Calculated properties

1. tetragonal copper indium telluride (Cu5InTe) (space group P4/mmm): GGA-PBEsol incompressibility 107 GPa
2. cubic Y4Sb3As (space group Pm-3m): r²SCAN incompressibility 67 GPa
3. rhombohedral calcium cadmium zinc telluride (CaCd2ZnTe4) (space group R3m): HISS (remark: doubtful: the cell is unstable against strain in DFT) incompressibility 39 GPa
4. monoclinic WMo2S2Se4 (space group Cm): PET-MAD-S 1.6+D3(BJ) (machine-learned potential) incompressibility 45 GPa
5. tetragonal Cd5S2Se2Te (space group I-4m2): GGA-PBEsol incompressibility 53 GPa
6. monoclinic Al2In2NP2As (space group Pm): MACE-MPA-0 (machine-learned potential) incompressibility 79 GPa
7. zinc blende BeSe (space group F-43m): AFQMC incompressibility 82 GPa; vs experiment: bulk modulus 92.2 GPa (zinc blende (B3), powder, 300 K)
8. rhombohedral cesium yttrium oxide (CsYO2) (space group R-3m): GGA-PBEsol incompressibility 87 GPa
9. rhombohedral Sr-Pt-Al compound Sr2PtAl (space group R3m): HSE incompressibility 25 GPa
10. tetragonal Ta-Au compound TaAu5 (space group P4/mmm): GGA-PBEsol incompressibility 185 GPa
11. tetragonal Sr2Li2CoO2S2 (space group I4/mmm): MACE-MPA-0 (machine-learned potential) (remark: doubtful: it relaxed to a cell whose proportions differ from the given one's by over 8%) incompressibility 69 GPa
12. trigonal GaB2P3 (space group P3m1): GGA-PBEsol incompressibility 124 GPa
13. orthorhombic La-Ag-Pt-Al compound La2AgPt5Al4 (space group Cmmm): PET-OMat-S (machine-learned potential) incompressibility 128 GPa
14. triclinic Pd3Ni3CuAu2In3 (space group P-1): SevenNet-0 (machine-learned potential) (remark: doubtful: it relaxed to a cell whose proportions differ from the given one's by over 8%) incompressibility 137 GPa
15. monoclinic K2SiGeH6 (space group Pm): MACE-MPA-0+D3(BJ) (machine-learned potential) incompressibility 15 GPa
16. orthorhombic cadmium mercury zinc sulfide (CdHg2Zn2S5) (space group Imm2): Stillinger-Weber (force field) incompressibility 73 GPa
17. tetragonal La4Ti2MgZnN2 (space group I4/mmm): MACE-MPA-0 (machine-learned potential) incompressibility 70 GPa
18. trigonal strontium zinc nitride (SrZn2N2) (space group P-3m1): GGA-PBEsol incompressibility 122 GPa
19. TiNbSi2 (space group C2/m): PET-MAD-S 1.6 (machine-learned potential) incompressibility 137 GPa
20. trigonal cobalt zinc germanide (Co2Zn2Ge) (space group P-3m1): SevenNet-0 (machine-learned potential) incompressibility 110 GPa
21. Cd3HgSeTe3 (space group R3m): GGA-PBEsol incompressibility 43 GPa
22. cubic Cu-Ti compound Cu3Ti (space group Fm-3m): GGA-PBEsol incompressibility 161 GPa
23. orthorhombic Ta2WCN2 (space group Amm2): PET-MAD-S 1.6 (machine-learned potential) incompressibility 286 GPa
24. SrGaBS4 (space group P4/nbm): MACE-MPA-0 (machine-learned potential) incompressibility 40 GPa